DFT results

When Sb2Te3 (R-3m) is measured, the bulk modulus is 40 GPa (equation of state with B' = 4.0).
Task: estimate the PET-MAD-S 1.6+D3(BJ) (machine-learned potential) result for antimony(III) telluride (Sb₂Te₃) (Pnma).
Answer: incompressibility 21 GPa

Q: What does PET-OMat-S (machine-learned potential) give for In₃Ga₂AlN₆ (P3m1)?
A: The incompressibility is 141 GPa.

In the lab, LiCl (rocksalt, Fm-3m) shows a bulk modulus of 29.8 GPa (293 K).
Task: estimate the SevenNet-0 (machine-learned potential) result for B3 lithium chloride.
Answer: incompressibility 22 GPa

Q: What does AM05 give for TiRu (Pm3̄m) (lattice parameters set to HfRu values)?
A: The incompressibility is 112 GPa.

Task: estimate the MACE-MPA-0 (machine-learned potential) result for InScO3 (R3c).
Answer: incompressibility 162 GPa

Task: estimate the Stillinger-Weber (force field) result for ordered ZnS₀.₈Te₀.₂ (R3m).
Answer: incompressibility 106 GPa

As measured, HgS (cinnabar, P3121) has a bulk modulus of 19.4 GPa (powder, compressibility data).
Q: What does DFT-LDA give for β-mercury sulfide?
A: The incompressibility is 67 GPa.

Q: What does MACE-MPA-0+D3(BJ) (machine-learned potential) give for MgCdZnO3 (P21)?
A: The incompressibility is 112 GPa.

Task: estimate the PET-OMat-S (machine-learned potential) result for L12 Ni₃Pd.
Answer: incompressibility 188 GPa

Q: What does PET-OMat-S (machine-learned potential) give for Ge₂Sc₂Te₅ (P3̄m1)?
A: The incompressibility is 35 GPa.

Q: What does PET-OMat-S (machine-learned potential) give for NbRu4MoC6 (P-6m2)?
A: The incompressibility is 316 GPa.

Task: estimate the PET-MAD-S 1.6 (machine-learned potential) result for SnZnSe₂ (R3̄m).
Answer: incompressibility 63 GPa

Q: What does RPBE give for Li2PbNAs (P4/mmm)?
A: The incompressibility is 53 GPa.

Q: What does PET-OMat-S (machine-learned potential) give for LuHf₂Zr (Pmm2)?
A: The incompressibility is 83 GPa.

Task: estimate the GGA-PBEsol result for BaAl2ZrO6 (P4/mmm).
Answer: incompressibility 201 GPa

When BN (P63/mmc) is measured, the bulk modulus is 25.6 GPa (hexagonal layered, AA' stacking).
Task: estimate the DFT-LDA result for h-boron nitride (relaxed from P63/mmc).
Answer: incompressibility 143 GPa